With DFT (r2SCAN), we obtain for Au6PdGd in Fm-3m a formation energy of -0.3 eV per atom. Calculations on SnMgY in P4/nmm with DFT-PBE yield a density of 4.99 g/cm³, an energy above competing phases of 68 meV/atom, a cohesive energy of 3.49 eV/atom and a states at Fermi level of 0.75 per eV per atom. With DFT (r2SCAN), we obtain for Ta3SrAg3O10 in Fmm2 a volume of 14 Å³ per atom. Calculations on V2Cr3O10 in P21/c with r2SCAN+U yield a density of 4.73 g/cm³, an energy above competing phases of 38 meV/atom and a states at Fermi level of 0.14 per eV per atom. With r2SCAN with independent particles and r2SCAN's gap, we obtain for ZrS3 (zirconium trisulfide) in P21/m (gap: own, wavelength: 589, thickness: 500) a spread of the onset of absorption between polarisations of 0.22 eV, an absorption coefficient at 589 nm of 9.05 per μm, a limiting solar efficiency of a film 500 nm thick of 19.8 % and an electronic permittivity by independent particles of 7.68. With r2SCAN+rVV10, we obtain for Fe3Se4Br in Pmn21 a largest atomic moment of 3.49 μB, a magnetisation of 0.00 T and a lead of parallel spins over the best other order of -459 meV per magnetic atom. With r2SCAN+U, we obtain for MnFe4F15 in C2 a largest atomic moment of 4.08 μB, a magnetisation of 0.00 T and a lead of parallel spins over the best other order of -103 meV per magnetic atom. With DFT (r2SCAN), we obtain for Be4BN in I41/amd a density of 2.36 g/cm³ and a cohesive energy of 4.70 eV/atom. With DFT (r2SCAN), we obtain for Cu2Ca in Imma a volume of 18 Å³ per atom. With DFT (r2SCAN), we obtain for Cs2SiF6 (cesium hexafluorosilicate) in P63mc a formation energy of -3.4 eV per atom. In experiments on Cs2SiF6 (Fm-3m), the formation enthalpy is -2801 kJ/mol (298 K). Calculations on BaAl2 in Fd-3m with DFT (r2SCAN) yield a volume of 26 Å³ per atom. With DFT (r2SCAN), we obtain for SrAgSi3 in I4mm a volume of 20 Å³ per atom. With r2SCAN+rVV10, we obtain for MnRe2O8 (manganese(II) perrhenate) in P-3m1 a formation energy of -1.8 eV per atom. With DFT (r2SCAN), we obtain for Ba3Ir4Sn4 in I-43m a magnetic moment of 0.0 μB per atom. With r2SCAN+rVV10, we obtain for ZnPt3BaSi4 in Cmcm a formation energy of -0.7 eV per atom. With r2SCAN+U, we obtain for Mn2CaCl6 in Pnnm a volume of 24 Å³ per atom. Calculations on CrLi3F6 in R3 with r2SCAN+U (remark: the magnetic order is undecided) yield a magnetic moment of 0.3 μB per atom. Calculations on Li2Ti6O13 (lithium hexatitanate) in C2/m with hybrid DFT (HSE06) yield a calculated band gap of 4.6 eV. In experiments on it, the band gap is 3.52 eV (powder). Calculations on Li2SO4 (lithium sulfate) in I-42m with r2SCANh yield a volume of 10 Å³ per atom. In experiments on Li2SO4 (P21/c), the volume is 11.70 Å³/atom (diffraction). With DFT (r2SCAN), we obtain for NiLi3H6 in Fm-3m a formation energy of -0.2 eV per atom. Calculations on MnTiO3 in R3c with r2SCAN+U yield a largest atomic moment of 4.16 μB, a magnetisation of 0.00 T and a lead of parallel spins over the best other order of -21.7 meV per magnetic atom. When it is measured, the ordered moment is 3.9 μB (for Mn, 2 K, neutron diffraction). With r2SCAN+rVV10, we obtain for CsScCl4 in P-62m a volume of 31 Å³ per atom. With hybrid DFT (HSE06), we obtain for TaLiO2 in R3m a calculated band gap of 2.7 eV. Calculations on Y2PBr2 in P-3m1 with r2SCAN+rVV10 yield a magnetic moment of 0.0 μB per atom.